DFT (r2SCAN) run on Ti2CrRh (103) surface in P4/mmm finished: electron work function = 4.08 eV
G0W0 from r²SCAN run on YSc3O6 in Ia-3, start: r²SCAN finished: G0W0-corrected r2SCAN minimum direct band gap = 6.31 eV, G₀W₀/r²SCAN gap difference E_g(direct) − E_g(fundamental) = 0.06 eV
a search for hops corrected in HSE06 (with a learned potential, which alone relaxed some or all structures) run on ZrVO4 in P2/c, ion: O, by: vacancy, directions: 3 (remark: here with no correction for the supercell's size) finished: HSE06 hybrid-functional 3D percolation barrier for oxygen vacancy hopping = 0.89 eV
a hydrogen-like model (on r²SCAN's band mass) run on MgIn2N2 in R-3m, Cu interstitial defect (Cu(i)) (remark: a hydrogen-like estimate) finished: donor transition level below the conduction band minimum = 0.00 eV, deepest defect energy level (above the VBM or below the CBM, whichever is closer) = 0.00 eV
revTPSS run on Ti2Ga in P6_3/mmc finished: calculated energy gap = 0.00 eV
r²SCAN+rVV10 run on La3MnGaSe7 in P6_3 finished: volume = 25.6 A^3/atom [experiment: volume 25.68 Å³/atom (293 K, diffraction)]
r²SCANh run on Mg16Zn8TeSe15S8 in P1 finished: calculated E_gap with SO coupling = 3.52 eV, crystal density = 3.57 g/cc, E_hull (compound itself excluded from the hull) = 38 meV per atom
hybrid DFT (HSE06) run on Ho3ScO6 in R-3 (remark: without LO-TO splitting) finished: ω_max(Γ) = 649 1/cm
hybrid DFT (HSE06) run on In7GaO12 in C2/c finished: formation energy per atom = -1.65 eV/atom
DFT (r2SCAN) run on Zr3Al3N (311) surface in Fd-3m finished: specific surface energy = 1.86 J/m²
r²SCAN+D4 run on Ta2MoTe6 in C2/m finished: volume = 27.4 A^3/atom
DFT (r2SCAN) run on FeNi in Fd-3m finished: net spin moment = 1.83 μB/atom [experiment: Fe0.5Ni0.5 (alloy, Fm-3m): saturation moment per atom 1.65 μB (magnetisation)]
DFT (r2SCAN) run on Co4AlGe3 in R3 finished: bulk modulus B = 177 GPa
DFT (r2SCAN) run on SrGaAlS4 in P4/nbm finished: formation energy per atom = -1.52 eV/atom
DFT (r2SCAN) run on BST 50/50 in P4/mmm, neutral missing O atom (v(O)) finished: net magnetic moment of the vacancy supercell relative to the pristine supercell = 0.00 μB
r²SCAN+rVV10 run on Co2PdTa4Se12 in C2/m finished: crystal density = 7.75 g/cc, E_coh = 4.99 eV/atom, N(E_F) = 0.05 per eV per atom
DFT (r2SCAN) run on YNiAl5 (113) surface in P4/mmm, no spin finished: electron work function = 3.95 eV
DFT (r2SCAN) run on ordered Cd0.8Zn0.2S in Cmc2_1 finished: shear modulus G = 20 GPa, modulus of elasticity = 53 GPa
DFT (r2SCAN) run on Ag2HgSiSe4 (101) surface in I-4 finished: specific surface energy = 0.24 J/m²
DFT (r2SCAN) run on ilmenite-type lithium metaniobate, neutral missing O atom (v(O)) finished: net magnetic moment of the vacancy supercell relative to the pristine supercell = 0.00 μB
DFT (r2SCAN) run on SrPdCu in Imma, (103) surface finished: specific surface energy = 0.78 J/m²
rev-vdW-DF2 run on Ga7SbSe20 in Cm finished: net spin moment = 0.00 μB/atom
hybrid DFT (HSE06) run on Cd2Si2BiP3 in C2 finished: calculated minimum direct band gap = 1.18 eV
the study of doping limits (r²SCAN, against HSE06's band edges) run on SrGa2Te4 in Cccm finished: n-type Fermi-level pinning position below the conduction band edge = -0.41 eV, p-type pinning energy relative to the VBM = 0.13 eV